DFT-PBEsol gives FeO8RuSr3 (space group R3m) a net magnetization of 0.06 μB/atom.

DFT (LDA) gives Co3Mo (space group Pmmn) a net magnetization of 0.23 μB/atom.

DFT-r2SCAN gives SrCrO2 (space group P4/mmm) (remark: not the ground state) a net magnetization of 0.99 μB/atom.

OFR2 gives F6GaTi (space group R-3) a net magnetization of 0.12 μB/atom.

PBEsol+SOC gives ErOCl (space group P4/nmm) a net magnetization of 0.96 μB/atom.

DFT-PBEsol predicts that CoLi2O2Se2Sr2 (space group I4/mmm) has a net magnetization of 0.25 μB/atom.

PBEsol+SOC gives Cu2Si2U (space group I4/mmm) a net magnetization of 0.00 μB/atom. In experiments on it, the saturation moment per atom is 0.31 μB (single crystal, 4.2 K, magnetisation).

DFT-PBEsol predicts that Ba6Ni5O15 (space group R32) (under 3 GPa) has a net magnetization of 0.08 μB/atom.

DFT-PBEsol predicts that Al3CoCu8Ti4 (space group P4/mmm) (under 12 GPa) has a net magnetization of 0.18 μB/atom.

DFT (LDA) gives Ca3N2NiO (space group P4/mmm) (remark: not the ground state) a net magnetization of 0.21 μB/atom.

PBEsol+SOC gives UNi2B2C (space group I4/mmm) (+0.75% uniaxial strain along [110]) a net magnetization of 0.00 μB/atom.

r²SCAN0 predicts that RbGdSeS (space group P2/m) has a net magnetization of 1.75 μB/atom.

DFT-HSE06 predicts that Fe2O3Pr2Se2 (space group I4/mmm) has a net magnetization of 1.33 μB/atom.

DFT-r2SCAN gives HfO4V (space group I4_1md) (uniaxially strained by +1.5% along [100], zero transverse strain) a net magnetization of 0.17 μB/atom.

DFT-PBEsol predicts that Cu3GeO4 (space group Pc) (at the lattice parameters of SnCu3O4) has a net magnetization of 0.11 μB/atom.

DFT-HSE06 predicts that NdS2 (space group P2_1/c) has a net magnetization of 1.00 μB/atom.